Calculated properties

When ordered Mg₀.₇₅Zn₀.₂₅O [P6̄m2] (1.5 GPa) is calculated with HSE06 hybrid DFT, the calculated direct gap Eg,dir is 4.583 eV. Experiment gives unstrained GeSe (Pnma) a smallest direct gap of 1.15 eV (single crystal, room-temperature absorption). We ran r2SCAN+rVV10 on orthorhombic germanium(II) selenide (-0.5% [010] uniaxial strain) and found that its calculated direct gap Eg,dir is 0.989 eV. We ran DD-RSH-CAM on RbCdInBr₆ [P312] and found that its calculated direct gap Eg,dir is 5.591 eV. When ordered AlP₀.₂As₀.₈ [R3m] (constrained to the Ga₅PAs₄ lattice) is calculated with HSE06 hybrid DFT, the calculated direct gap Eg,dir is 2.884 eV. We ran DFT (PBEsol) on ordered BeCd₀.₅Zn₀.₅S₂ [P3m1] and found that its calculated direct gap Eg,dir is 1.882 eV. When PbBiVO₅ [P1̄] (7.5 GPa) is calculated with HSE06 hybrid DFT, the calculated direct gap Eg,dir is 3.905 eV. We ran GW (G₀W₀@r2SCAN) on Ba₂ZnSeO₆ [Fm3̄m] and found that its calculated direct gap Eg,dir is 1.347 eV. When BaMgSbH [P3m1] is calculated with DD-RSH-CAM, the calculated direct gap Eg,dir is 2.731 eV. When Ge3TiO8 [Pmmm] is calculated with vdW-DF-cx, the calculated direct gap Eg,dir is 1.322 eV. When ordered MgSn₀.₅Ge₀.₅N₂ [Pmn2₁] (uniaxially strained by -1.5% along [100], zero transverse strain) is calculated with DFT-LDA, the calculated direct gap Eg,dir is 1.564 eV. When ordered MgS₀.₅Se₀.₅ [R3̄m] (-0.5% equibiaxial strain in (0001)) is calculated with RS-DDH, the calculated direct gap Eg,dir is 3.914 eV. We ran mBJ on ScInCO [R3̄m] and found that its calculated direct gap Eg,dir is 0.713 eV. When aluminum orthoniobate [I4̄m2] is calculated with M08-HX, the calculated direct gap Eg,dir is 6.369 eV. We ran B3PW91 on GaB₃As₃Sb [P3m1] and found that its calculated direct gap Eg,dir is 1.442 eV. When silver tantalate [C2/m] (+0.8% equibiaxial strain in (010)) is calculated with mBJ, the calculated direct gap Eg,dir is 2.826 eV. When MgPbHg₂S₄ [Cm] (constrained to the MgCdHg₂S₄ lattice) is calculated with r2SCAN meta-GGA, the calculated direct gap Eg,dir is 1.416 eV.